First-principles data

* O2Ta in C222_1: r2SCAN+rVV10 volume 11.7 Å³/atom; vs expt.: O2Ta (I41/a): volume = 11.31 Å³/atom (diffraction)